Simulation summary

With r²SCAN+U, we obtain for Fe2GeO5 [I41/amd] a theoretical minimum direct band gap of 1.78 eV.
Calculations on La3NiInS7 [P63] with HSE06 hybrid DFT yield a theoretical minimum direct band gap of 2.13 eV.
With HSE06 hybrid DFT, we obtain for NaCuTe [P4/nmm] a theoretical minimum direct band gap of 1.75 eV and a theoretical band gap with SOC of 1.52 eV.
Calculations on delafossite CuGaO2 with HSE06 hybrid DFT yield a theoretical minimum direct band gap of 3.82 eV and a theoretical band gap with SOC of 2.45 eV. Experimentally, it has a band gap of 2.55 eV (powder, optical absorption). Experimentally, CuGaO2 (Pna21) has a band gap of 1.47 eV (powder, diffuse reflectance absorption edge).
With r²SCANh, we obtain for KGaTe2 [Fdd2] a theoretical minimum direct band gap of 2.45 eV, a theoretical band gap with SOC of 2.29 eV, a volumetric mass density of 4.14 g/cm^3 and a formation energy with respect to competing phases of 35 meV per atom.
Calculations on PdHfO4 [P-3m1] with r2SCAN meta-GGA yield a theoretical minimum direct band gap of 1.83 eV.
With r2SCAN meta-GGA, we obtain for InAlSnO4 [Pc] a theoretical minimum direct band gap of 2.65 eV.
Calculations on LiCd2InTe4 [I-4] with HSE06 hybrid DFT yield a theoretical minimum direct band gap of 1.79 eV, a volumetric mass density of 5.22 g/cm^3 and a formation energy with respect to competing phases of 1 meV per atom.